Simulation summary

| Formula | Symmetry | System | Theory | Remark | Result | measured |
|---|---|---|---|---|---|---|
| In₂Si₂O₇ | No. 12 | (001)-plane biaxial strain: +2% | DFT (PBEsol) | - | lattice parameter a 6.766 angstrom; cell parameter along the b axis 8.832 angstrom; cell length c 4.642 angstrom; ρ_calc 4.896 g/cm³; mean nearest-neighbour (NN) spacing 1.729 angstrom; shortest In–neighbor distance in the first coordination shell 2.139 angstrom | In2Si2O7 (C2/m): a = 6.626, b = 8.604, c = 4.707 Å (single crystal, 300 K, single-crystal X-ray diffraction, on the paper's own axes); unstrained In2Si2O7 (C2/m): density = 5112 kg/m³ |
| Sb₁₀Te₃ | No. 166 | - | PBE+D3(BJ) | - | lattice parameter a 4.315 angstrom; cell length c 73.53 angstrom; ρ_calc 6.724 g/cm³; mean nearest-neighbour (NN) spacing 2.974 angstrom | a = 4.289, c = 75.51 Å (293 K, diffraction) |
| TiMnO₃F₂ | No. 11 | - | PBE+U | - | lattice parameter a 3.660 angstrom; cell parameter along the b axis 9.859 angstrom; cell length c 5.271 angstrom; β (conventional cell) 106.2 deg | - |
| Ge₂VBiS₅ | No. 156 | under 6 GPa | rVV10 | - | lattice parameter a 3.740 angstrom; cell length c 14.70 angstrom; ρ_calc 5.274 g/cm³; mean nearest-neighbour (NN) spacing 2.576 angstrom; shortest Ge–neighbor distance in the first coordination shell 2.613 angstrom; maximum distance from Ge to its first-shell neighbors 2.716 angstrom | - |
| K₅AgSe₃ | No. 189 | - | DFT (PBEsol) | - | lattice parameter a 8.796 angstrom; cell length c 4.767 angstrom; ρ_calc 2.809 g/cm³; mean nearest-neighbour (NN) spacing 2.953 angstrom | - |
| MnFe₂Ni₉ | No. 164 | (0001)-plane biaxial strain: -3% | DFT (PBEsol) | - | lattice parameter a 4.794 angstrom; cell length c 6.162 angstrom; ρ_calc 9.410 g/cm³; mean nearest-neighbour (NN) spacing 2.393 angstrom; shortest Ni–neighbor distance in the first coordination shell 2.388 angstrom; maximum distance from Ni to its first-shell neighbors 2.488 angstrom | - |
| dyscrasite (Ag₃Sb) | No. 25 | - | DFT (PBE) | - | lattice parameter a 3.290 angstrom; cell parameter along the b axis 4.786 angstrom; cell length c 5.113 angstrom; ρ_calc 9.186 g/cm³; mean nearest-neighbour (NN) spacing 2.965 angstrom | a = 3.008, b = 4.828, c = 5.214 Å (on the paper's own axes), density = 9.74 g/cm³ (dyscrasite) |
| SnSeS | No. 74 | - | DFT (PBEsol) | - | lattice parameter a 7.394 angstrom; cell parameter along the b axis 7.633 angstrom; cell length c 10.53 angstrom; ρ_calc 5.133 g/cm³; mean nearest-neighbour (NN) spacing 2.624 angstrom | - |
| ordered Mg₀.₆₂₅Zn₀.₃₇₅O | No. 160 | (0001)-plane biaxial strain: -1% | DFT (PBE) | - | lattice parameter a 2.982 angstrom; cell length c 60.56 angstrom; ρ_calc 4.760 g/cm³; mean nearest-neighbour (NN) spacing 2.127 angstrom; shortest O–neighbor distance in the first coordination shell 2.096 angstrom; maximum distance from O to its first-shell neighbors 2.189 angstrom | - |
| Mg₃SSeTe | No. 156 | uniaxial [11-20] strain of +0.5% | DFT (PBE) | - | lattice parameter a 4.275 angstrom; cell length c 10.54 angstrom; ρ_calc 3.090 g/cm³; mean nearest-neighbour (NN) spacing 2.567 angstrom; shortest Te–neighbor distance in the first coordination shell 2.732 angstrom; maximum distance from Te to its first-shell neighbors 2.805 angstrom | - |
| TaWSe₄ | - | freestanding sheet | DFT (PBE) | - | lattice parameter a 3.403 angstrom; cell parameter along the b axis 5.899 angstrom; mean nearest-neighbour (NN) spacing 2.566 angstrom; thickness d from the bottommost to the topmost atom 3.392 angstrom; shortest Ta–neighbor distance in the first coordination shell 2.587 angstrom; maximum distance from Ta to its first-shell neighbors 2.612 angstrom | - |
| SnZr₂WS₈ | No. 156 | - | rev-vdW-DF2 | - | lattice parameter a 3.563 angstrom; cell length c 23.19 angstrom; ρ_calc 4.830 g/cm³; mean nearest-neighbour (NN) spacing 2.535 angstrom | - |
| Pb₃SSe₂ | No. 164 | - | DFT (PBEsol) | - | lattice parameter a 5.172 angstrom; cell length c 6.380 angstrom; ρ_calc 9.116 g/cm³; mean nearest-neighbour (NN) spacing 3.059 angstrom | - |
| Li₆CoMnN₄ | No. 23 | - | DFT (PBEsol) | doubtful | lattice parameter a 4.631 angstrom; cell parameter along the b axis 4.752 angstrom; cell length c 9.387 angstrom; ρ_calc 3.401 g/cm³; mean nearest-neighbour (NN) spacing 1.959 angstrom; shortest Li–neighbor distance in the first coordination shell 2.013 angstrom | - |
| high-pressure hexagonal Li₂CO₃ | - | - | DFT (PBE) | - | lattice parameter a 4.642 angstrom; cell length c 5.371 angstrom; ρ_calc 2.448 g/cm³; mean nearest-neighbour (NN) spacing 1.587 angstrom | Li2CO3 (monoclinic, C2/c): density = 2.111 g/cm³ |
| LiCuB2C2 | P-3m1 | - | DFT (PBEsol) | - | lattice parameter a 2.747 angstrom; ρ_calc 4.122 g/cm³; mean nearest-neighbour (NN) spacing 1.848 angstrom | - |
| ordered RbCl₀.₈I₀.₂ | No. 123 | under 1 GPa | DFT (PBE) | - | lattice parameter a 9.417 angstrom; cell length c 4.130 angstrom; ρ_calc 3.156 g/cm³; mean nearest-neighbour (NN) spacing 3.329 angstrom; shortest Cl–neighbor distance in the first coordination shell 3.266 angstrom; maximum distance from Cl to its first-shell neighbors 4.130 angstrom | - |
| SnGeSb4Te8 | C2/m | -2.4% biaxial strain in the (100) plane | DFT (PBE) | - | lattice parameter a 27.16 angstrom; cell parameter along the b axis 4.207 angstrom; cell length c 7.477 angstrom; ρ_calc 6.635 g/cm³; mean nearest-neighbour (NN) spacing 2.970 angstrom; shortest Te–neighbor distance in the first coordination shell 2.948 angstrom | - |
| AlNbO₄ | No. 115 | - | DFT (PBEsol) | - | lattice parameter a 3.379 angstrom; cell length c 5.126 angstrom; ρ_calc 5.219 g/cm³; mean nearest-neighbour (NN) spacing 1.902 angstrom; shortest Nb–neighbor distance in the first coordination shell 1.901 angstrom; maximum distance from Nb to its first-shell neighbors 1.901 angstrom | - |
| InSnTe₂ | No. 123 | (001)-plane biaxial strain: -1% | r2SCAN meta-GGA | - | lattice parameter a 4.421 angstrom; cell length c 6.366 angstrom; ρ_calc 6.524 g/cm³; mean nearest-neighbour (NN) spacing 3.126 angstrom; shortest Te–neighbor distance in the first coordination shell 3.126 angstrom; maximum distance from Te to its first-shell neighbors 3.183 angstrom | - |
| In3GaTe2Se2 | F222 | +1.5% biaxial strain in the (100) plane | DFT (PBE) | - | lattice parameter a 6.989 angstrom; cell parameter along the b axis 11.83 angstrom; cell length c 11.94 angstrom; ρ_calc 5.569 g/cm³; mean nearest-neighbour (NN) spacing 2.909 angstrom; shortest Te–neighbor distance in the first coordination shell 2.841 angstrom | - |
| WMoSi4 | P2 | +1.6% biaxial strain in the (010) plane | DFT (PBEsol) | - | lattice parameter a 6.692 angstrom; cell parameter along the b axis 4.543 angstrom; cell length c 8.054 angstrom; ρ_calc 7.978 g/cm³; mean nearest-neighbour (NN) spacing 2.586 angstrom; shortest Si–neighbor distance in the first coordination shell 2.580 angstrom | - |
| ordered Sn₀.₅Ge₁.₅SiN₄ | No. 6 | uniaxial [100] strain of -0.75% | DFT (PBE) | - | lattice parameter a 7.953 angstrom; cell parameter along the b axis 3.103 angstrom; cell length c 8.138 angstrom; ρ_calc 4.777 g/cm³; mean nearest-neighbour (NN) spacing 1.812 angstrom; shortest N–neighbor distance in the first coordination shell 1.752 angstrom | - |
| ordered Ga₀.₅Al₀.₅P₀.₂₅As₀.₇₅ | No. 38 | - | DFT (PBEsol) | - | lattice parameter a 3.972 angstrom; cell parameter along the b axis 7.942 angstrom; cell length c 11.22 angstrom; ρ_calc 4.216 g/cm³; mean nearest-neighbour (NN) spacing 2.411 angstrom | - |